Simulation summary

With r²SCAN, we obtain for Pd substituting for Cu in Hf3Co2Cu [P4/mmm] (1 in 4) a unit cell dimension a of 3.191 angstrom, a lattice constant c of 9.629 angstrom, an average distance from the dopant site to its 8 nearest neighbors of 2.829 angstrom and a ΔV_atom/V_atom of 3.640 %.
Calculations on TaLa2KO6 [C2/m] with HSE06 yield a unit cell dimension a of 12.77 angstrom, a lattice parameter b of 5.790 angstrom and a lattice constant c of 8.901 angstrom.
Calculations on iridium-site antimony in pyrochlore iridate Ir2Y2O7 (1 in every 8 substituted) with r²SCAN yield a unit cell dimension a of 10.18 angstrom, an average distance from the dopant site to its 6 nearest neighbors of 1.987 angstrom and a ΔV_atom/V_atom of 0.756 %.
Calculations on Si6CGe5 [C222] with PBEsol yield a unit cell dimension a of 5.334 angstrom, a lattice parameter b of 15.93 angstrom and a lattice constant c of 5.343 angstrom.
Calculations on tin-site iron in PtSnS2Se2 [C2] (1 in every 4 substituted) with r²SCAN yield a unit cell dimension a of 8.422 angstrom, a lattice parameter b of 8.264 angstrom, a lattice constant c of 5.010 angstrom, an average distance from the dopant site to its 6 nearest neighbors of 2.635 angstrom and a ΔV_atom/V_atom of -4.549 %.
With r²SCAN, we obtain for Co8ScMo3 [C2] (pair in the far arrangement) (remark: doubtful) a unit cell dimension a of 10.04 angstrom, a lattice parameter b of 8.755 angstrom, a lattice constant c of 6.936 angstrom and a closest separation of the Sc atom pair of 3.641 angstrom.
Calculations on LiRbO [Pnma] with PBEsol yield a unit cell dimension a of 6.470 angstrom, a lattice parameter b of 3.491 angstrom, a lattice constant c of 8.839 angstrom, a ρ of 3.607 g/cm3, an avg. NN distance rNN of 2.201 angstrom and a minimum distance between any two atoms of 1.877 angstrom. Experimentally, LiRbO (Pnma) has a = 6.568, b = 3.518, c = 8.888 Å (diffraction, on the paper's own axes).
Calculations on BaIn4Bi2 [P42/mnm] with r²SCAN yield a unit cell dimension a of 9.328 angstrom, a lattice constant c of 5.261 angstrom, a ρ of 7.362 g/cm3, an avg. NN distance rNN of 3.235 angstrom and a minimum distance between any two atoms of 3.137 angstrom.
With r2SCAN+D3(BJ), we obtain for niobium-site antimony in NbZr3Te8 [R-3m] (1 in every 4 substituted) a unit cell dimension a of 7.895 angstrom, a lattice constant c of 20.87 angstrom, an average distance from the dopant site to its 6 nearest neighbors of 2.998 angstrom and a ΔV_atom/V_atom of 2.201 %.
Calculations on vanadium-site arsenic in zircon-type VScO4 [I41/amd] (1 in every 8 substituted) with HSE06 yield a unit cell dimension a of 6.769 angstrom, a lattice constant c of 6.100 angstrom, an average distance from the dopant site to its 4 nearest neighbors of 1.678 angstrom and a ΔV_atom/V_atom of -0.154 %.
With r²SCAN, we obtain for titanium-site bismuth in Ti6N2O [P-31m] (doped with 5.56% bismuth) a unit cell dimension a of 5.186 angstrom, a lattice constant c of 4.897 angstrom, an average distance from the dopant site to its 3 nearest neighbors of 2.604 angstrom and a ΔV_atom/V_atom of 3.401 %.
Calculations on indium-site tin in InAu5 [R32] (1 in every 4 substituted) with r²SCAN yield a unit cell dimension a of 5.063 angstrom, a lattice constant c of 14.78 angstrom, an average distance from the dopant site to its 12 nearest neighbors of 2.973 angstrom and a ΔV_atom/V_atom of 0.349 %.
Calculations on Ga substituting for Ni (next to 2 Ag, 4 Cu, 4 Ni and 2 Sn) in Ni8AgCu4Sn3 [Pmmm] (1 in 16) with r²SCAN yield a unit cell dimension a of 3.817 angstrom, a lattice parameter b of 7.089 angstrom, a lattice constant c of 7.644 angstrom, an average distance from the dopant site to its 12 nearest neighbors of 2.656 angstrom and a ΔV_atom/V_atom of 1.317 %.
With r²SCAN, we obtain for aluminum-site arsenic (12-fold site) in ε-Al8Fe5 (1 in every 16 substituted) a unit cell dimension a of 8.803 angstrom, an average distance from the dopant site to its 12 nearest neighbors of 2.567 angstrom and a ΔV_atom/V_atom of 0.922 %.
With r²SCAN, we obtain for nickel-site silver in Ni4Pt4Co [I4/mmm] (1 in every 12 substituted) a unit cell dimension a of 8.016 angstrom, a lattice constant c of 3.715 angstrom, an average distance from the dopant site to its 12 nearest neighbors of 2.704 angstrom and a ΔV_atom/V_atom of 1.923 %.
With r²SCAN, we obtain for tin-site aluminum (site 1 of 5) in ordered Sn0.3125Ge0.3125Si0.375 [P1] (1 in every 10 substituted) a unit cell dimension a of 4.059 angstrom, a lattice parameter b of 7.212 angstrom, a lattice constant c of 14.19 angstrom, an average distance from the dopant site to its 4 nearest neighbors of 2.495 angstrom and a ΔV_atom/V_atom of -1.445 %.
Calculations on gallium-site mercury (site 1 of 5) in Ga5InP2As4 [Pmm2] (1 in every 10 substituted) with r²SCAN yield a unit cell dimension a of 4.022 angstrom, a lattice parameter b of 4.021 angstrom, a lattice constant c of 17.16 angstrom, an average distance from the dopant site to its 4 nearest neighbors of 2.529 angstrom and a ΔV_atom/V_atom of 1.605 %.
With r²SCAN, we obtain for Sn substituting for Sb in Ag3SbTe4 [Pmn21] (1 in 4) a unit cell dimension a of 9.000 angstrom, a lattice parameter b of 7.840 angstrom, a lattice constant c of 7.492 angstrom, an average distance from the dopant site to its 4 nearest neighbors of 2.780 angstrom and a ΔV_atom/V_atom of -0.415 %.
With r²SCAN, we obtain for Cs3Cl2Br [P-3m1] a unit cell dimension a of 5.025 angstrom and a lattice constant c of 12.31 angstrom.
With r²SCAN, we obtain for cobalt-site rhodium in D019 Co3Mo [P63/mmc] (1 in every 18 substituted) a unit cell dimension a of 5.078 angstrom, a lattice constant c of 4.133 angstrom, an average distance from the dopant site to its 12 nearest neighbors of 2.569 angstrom and a ΔV_atom/V_atom of 1.670 %.
Calculations on Au5Pd5Sr2 [Pmmm] with r²SCAN yield a unit cell dimension a of 4.476 angstrom, a lattice parameter b of 5.539 angstrom and a lattice constant c of 9.648 angstrom.
With r²SCAN, we obtain for silicon-site indium in Hf4SiN2 [Cmcm] (1 in every 4 substituted) a unit cell dimension a of 3.375 angstrom, a lattice parameter b of 10.94 angstrom, a lattice constant c of 11.35 angstrom, an average distance from the dopant site to its 6 nearest neighbors of 2.773 angstrom and a ΔV_atom/V_atom of 2.022 %.
Calculations on TaHf2Ge6 [C222] with r²SCAN yield a unit cell dimension a of 5.044 angstrom, a lattice parameter b of 8.789 angstrom, a lattice constant c of 6.901 angstrom, a ρ of 10.57 g/cm3, an avg. NN distance rNN of 2.701 angstrom and a minimum distance between any two atoms of 2.690 angstrom.
With r²SCAN, we obtain for Zn substituting for Al (site 2 of 4) in Hf3NbAl8 [Cm] (1 in 24) a unit cell dimension a of 9.042 angstrom, a lattice parameter b of 5.221 angstrom, a lattice constant c of 9.009 angstrom, an average distance from the dopant site to its 6 nearest neighbors of 2.575 angstrom and a ΔV_atom/V_atom of -0.358 %.
Calculations on strontium-site barium in Al4SrO7 [C2/c] (1 in every 4 substituted) with r²SCAN yield a unit cell dimension a of 13.10 angstrom, a lattice parameter b of 9.086 angstrom, a lattice constant c of 5.568 angstrom, an average distance from the dopant site to its 7 nearest neighbors of 2.722 angstrom and a ΔV_atom/V_atom of 1.462 %.
With r²SCAN, we obtain for oxygen-site phosphorus in inverse spinel Fe3O4 (doped with 12.5% phosphorus) (remark: doubtful: the cells may be in different spin or electronic states, so their differences needn't come from the stated change) a unit cell dimension a of 8.392 angstrom, an average distance from the dopant site to its 4 nearest neighbors of 2.180 angstrom and a ΔV_atom/V_atom of -2.135 %.
Calculations on titanium-site tungsten (site 2 of 2) in CrTi3N4 [Pmmm] (1 in every 12 substituted) with r²SCAN yield a unit cell dimension a of 2.993 angstrom, a lattice parameter b of 4.212 angstrom, a lattice constant c of 5.956 angstrom, an average distance from the dopant site to its 6 nearest neighbors of 2.154 angstrom and a ΔV_atom/V_atom of 0.444 %.
Calculations on Nb3Ta2Zr [P4/mmm] with r²SCAN yield a unit cell dimension a of 3.335 angstrom, a lattice constant c of 10.15 angstrom, a ρ of 10.76 g/cm3, an avg. NN distance rNN of 2.863 angstrom and a minimum distance between any two atoms of 2.822 angstrom.
With r²SCAN, we obtain for Au substituting for Zn (site 1 of 4) in HgZn4S2Te3 [Cm] (1 in 12) a unit cell dimension a of 14.02 angstrom, a lattice parameter b of 4.089 angstrom, a lattice constant c of 10.35 angstrom, an average distance from the dopant site to its 4 nearest neighbors of 2.662 angstrom and a ΔV_atom/V_atom of 0.138 %.
Calculations on tin-site gold in hexagonal SnMn3 (1 in every 6 substituted) with r²SCAN yield a unit cell dimension a of 5.758 angstrom, a lattice constant c of 4.619 angstrom, an average distance from the dopant site to its 12 nearest neighbors of 2.846 angstrom and a ΔV_atom/V_atom of 0.122 %.
Calculations on selenium-site chlorine in a sheet of GaSe (1 in every 18 substituted) with r²SCAN yield a unit cell dimension a of 3.781 angstrom, a thickness t measured between outermost atomic centres of 4.779 angstrom, an average distance from the dopant site to its 3 nearest neighbors of 2.538 angstrom and a per-atom area change ΔA/A0 of 0.617 %.
Calculations on GaCuCl2I2 [P1] with HSE06 yield a unit cell dimension a of 6.338 angstrom, a lattice parameter b of 6.417 angstrom and a lattice constant c of 6.591 angstrom.